compound	symmetry	case	functional	result	experiment
FeSrNaF6	P212121	-	DFT (r2SCAN)	enthalpy of formation -3.27 eV/atom	-
NaK3Se	Pm-3m	-	DFT (PBE)	average volume per atom 52.8 Å^3/atom	-
AgPd3O4	Pm-3n	-	DFT (PBEsol)	magnetization M 0.00 Bohr magnetons per atom	-
Ac2ThGeSe3	Cc	-	hybrid DFT (HSE06)	theoretical Eg^dir 0.74 eV	-
FeClF	Pmmn	-	r2SCAN+rVV10	magnetization M 0.00 Bohr magnetons per atom	-
LiF	R3m	-	DFT (r2SCAN)	enthalpy of formation -3.15 eV/atom	LiF (Fm-3m): formation enthalpy = -145.57 kcal/mol (298 K)
KBF4	R3m	-	DFT (r2SCAN)	enthalpy of formation -3.22 eV/atom	KBF4 (orthorhombic, Pnma): formation enthalpy = -1886 kJ/mol
CrRb2Cl4	Cmce	-	r2SCAN+rVV10	average volume per atom 28.3 Å^3/atom	CrRb2Cl4 (I4/mmm): volume = 29.78 Å³/atom (diffraction)
MgMoO6Se	P21212	-	r2SCAN+U	magnetization M 0.00 Bohr magnetons per atom	-
Fe2CuNaS4	P-1	-	DFT (r2SCAN)	maximum on-site magnetic moment 3.37 μ_B; spontaneous magnetization 0.00 T; magnetic energy difference ΔE = E_other − EFM (lowest-energy other order) -417 meV per magnetic atom	-
KHSeO3	P-1	-	r2SCAN+rVV10	enthalpy of formation -1.31 eV/atom	KHSeO3 (phase not stated): formation enthalpy = -773.49 kJ/mol (polycrystal, 298.15 K, solution calorimetry)
Ni2O5S	I41/amd	-	PBE+U	magnetization M 0.00 Bohr magnetons per atom	-
HgBa2As2	I4/mmm	-	r2SCAN+rVV10	enthalpy of formation -1.02 eV/atom	-
ReNbS2Br2	Imm2	-	hybrid DFT (HSE06)	theoretical energy band gap 0.94 eV	-
SnCo2Sc6	Immm	-	DFT (PBE)	average volume per atom 20.3 Å^3/atom	-
Li3ScCl6	C2/m	-	DFT (PBE)	magnetization M 0.00 Bohr magnetons per atom	-
PbTlCs	I-42m	-	DFT (r2SCAN)	average volume per atom 43.0 Å^3/atom	-
RhSr2	Pnma	-	DFT (r2SCAN)	magnetization M 0.00 Bohr magnetons per atom	-
Zn2IrTh6	I4/m	-	DFT (PBE)	average volume per atom 26.7 Å^3/atom	-
V5O11	P-1	-	r2SCAN+U	magnetization M 0.19 Bohr magnetons per atom	-
CdCaAs2	P21/m	-	r2SCAN+rVV10	average volume per atom 22.8 Å^3/atom	-
Co9H	I4/mmm	double counting: fixed, kelvin: 600	PBEsol+DMFT at 600 K with a fixed double counting	percentage of magnetic-ion-derived states at the poorer edge of the DMFT gap Eg, reported as 0 if Eg is zero or set by a wide band 0.0 %	-
Pt2NiGe	Fmmm	-	DFT (r2SCAN)	calculated density 15.61 g/cm3; decomposition energy (negative if stable) 16 meV per atom; atomisation energy per atom 5.29 eV/atom; density of states at the Fermi level 0.25 per eV per atom	-
elpasolite-type GaNaK2F6	Fm-3m	-	hybrid DFT (HSE06)	theoretical Eg^dir 8.83 eV	-